Computed values

r2SCAN meta-GGA gives Sc2B2O5F2 (Cmmm) a pressure derivative of the highest zone-centre vibrational frequency of 7.79 cm⁻¹ per GPa, a mode Grüneisen parameter of the highest-frequency zone-center phonon of 0.57, a dω/dP of the highest-frequency Raman mode of 7.79 cm⁻¹ per GPa, a lowest mode Grüneisen parameter among Γ-point phonons above 50 cm⁻¹ of -3.03, a bulk modulus from hydrostatic compression of 109 GPa and a highest Γ-point phonon frequency without LO–TO splitting of 1481 1/cm.
r2SCAN meta-GGA gives SrPbB2O6 (R-3) a pressure derivative of the highest zone-centre vibrational frequency of 6.21 cm⁻¹ per GPa, a mode Grüneisen parameter of the highest-frequency zone-center phonon of 0.51, a dω/dP of the highest-frequency Raman mode of 6.57 cm⁻¹ per GPa, a lowest mode Grüneisen parameter among Γ-point phonons above 50 cm⁻¹ of -1.45, a bulk modulus from hydrostatic compression of 100 GPa and a highest Γ-point phonon frequency without LO–TO splitting of 1219 1/cm.
r2SCAN meta-GGA predicts that α-PbO2-type MgF2 has a pressure derivative of the highest zone-centre vibrational frequency of 6.68 cm⁻¹ per GPa, a mode Grüneisen parameter of the highest-frequency zone-center phonon of 1.29, a dω/dP of the highest-frequency Raman mode of 6.68 cm⁻¹ per GPa, a lowest mode Grüneisen parameter among Γ-point phonons above 50 cm⁻¹ of -0.82, a bulk modulus from hydrostatic compression of 101 GPa and a highest Γ-point phonon frequency without LO–TO splitting of 525 1/cm. As measured, MgF2 (rutile, P42/mnm) has a highest zone-centre phonon of 511.2 cm⁻¹ (single crystal, 300 K, Raman spectroscopy).
r2SCAN meta-GGA predicts that RbNa2CuO2 (Pnnm) has a pressure derivative of the highest zone-centre vibrational frequency of 9.04 cm⁻¹ per GPa, a mode Grüneisen parameter of the highest-frequency zone-center phonon of 0.46, a pressure coefficient of the highest-frequency Raman mode of 10.21 cm⁻¹ per GPa, a lowest mode Grüneisen parameter among Γ-point phonons above 50 cm⁻¹ of -1.07, a bulk modulus from hydrostatic compression of 34 GPa and a highest Γ-point phonon frequency without LO–TO splitting of 662 1/cm.
r2SCAN meta-GGA predicts that tetragonal YPO4 has a pressure derivative of the highest zone-centre vibrational frequency of 5.28 cm⁻¹ per GPa, a mode Grüneisen parameter of the highest-frequency zone-center phonon of 0.72, a pressure coefficient of the highest-frequency Raman mode of 5.52 cm⁻¹ per GPa, a lowest mode Grüneisen parameter among Γ-point phonons above 50 cm⁻¹ of -5.22, a bulk modulus from hydrostatic compression of 145 GPa and a highest Γ-point phonon frequency without LO–TO splitting of 1057 1/cm. In the lab, YPO4 (I41/amd) shows a highest zone-centre phonon of 1058 cm⁻¹ (Raman).
r2SCAN meta-GGA predicts that TlYb2Ge2 (P4/mbm) has a pressure derivative of the highest zone-centre vibrational frequency of 3.78 cm⁻¹ per GPa, a mode Grüneisen parameter of the highest-frequency zone-center phonon of 0.85, a pressure coefficient of the highest-frequency Raman mode of 3.78 cm⁻¹ per GPa, a lowest mode Grüneisen parameter among Γ-point phonons above 50 cm⁻¹ of 0.83, a bulk modulus from hydrostatic compression of 53 GPa and a highest Γ-point phonon frequency without LO–TO splitting of 234 1/cm.
r2SCAN meta-GGA gives ZrO2 (P42/nmc) a pressure derivative of the highest zone-centre vibrational frequency of 5.03 cm⁻¹ per GPa, a mode Grüneisen parameter of the highest-frequency zone-center phonon of 1.42, a pressure coefficient of the highest-frequency Raman mode of 3.35 cm⁻¹ per GPa, a lowest mode Grüneisen parameter among Γ-point phonons above 50 cm⁻¹ of -1.67, a bulk modulus from hydrostatic compression of 182 GPa and a highest Γ-point phonon frequency without LO–TO splitting of 647 1/cm. As measured, it has a highest zone-centre phonon of 648 cm⁻¹ (tetragonal, powder, Raman spectroscopy).
r2SCAN meta-GGA predicts that thortveitite (Sc2Si2O7) (C2/m) has a pressure derivative of the highest zone-centre vibrational frequency of 5.22 cm⁻¹ per GPa, a mode Grüneisen parameter of the highest-frequency zone-center phonon of 0.77, a dω/dP of the highest-frequency Raman mode of 5.77 cm⁻¹ per GPa, a lowest mode Grüneisen parameter among Γ-point phonons above 50 cm⁻¹ of -2.04, a bulk modulus from hydrostatic compression of 171 GPa and a highest Γ-point phonon frequency without LO–TO splitting of 1159 1/cm.
r2SCAN meta-GGA predicts that AlScF6 (P312) has a pressure derivative of the highest zone-centre vibrational frequency of 5.03 cm⁻¹ per GPa, a mode Grüneisen parameter of the highest-frequency zone-center phonon of 0.57, a pressure coefficient of the highest-frequency Raman mode of 5.03 cm⁻¹ per GPa, a lowest mode Grüneisen parameter among Γ-point phonons above 50 cm⁻¹ of -0.24, a bulk modulus from hydrostatic compression of 71 GPa and a highest Γ-point phonon frequency without LO–TO splitting of 623 1/cm.
r2SCAN meta-GGA predicts that ZnK2O2 (Ibam) has a pressure derivative of the highest zone-centre vibrational frequency of 8.81 cm⁻¹ per GPa, a mode Grüneisen parameter of the highest-frequency zone-center phonon of 0.92, a pressure coefficient of the highest-frequency Raman mode of 8.81 cm⁻¹ per GPa, a lowest mode Grüneisen parameter among Γ-point phonons above 50 cm⁻¹ of 0.23, a bulk modulus from hydrostatic compression of 52 GPa and a highest Γ-point phonon frequency without LO–TO splitting of 496 1/cm.
r2SCAN meta-GGA predicts that BaAu2 (P6/mmm) has a pressure derivative of the highest zone-centre vibrational frequency of 3.53 cm⁻¹ per GPa, a mode Grüneisen parameter of the highest-frequency zone-center phonon of 1.56, a pressure coefficient of the highest-frequency Raman mode of 3.53 cm⁻¹ per GPa, a lowest mode Grüneisen parameter among Γ-point phonons above 50 cm⁻¹ of 1.56, a bulk modulus from hydrostatic compression of 46 GPa and a highest Γ-point phonon frequency without LO–TO splitting of 104 1/cm.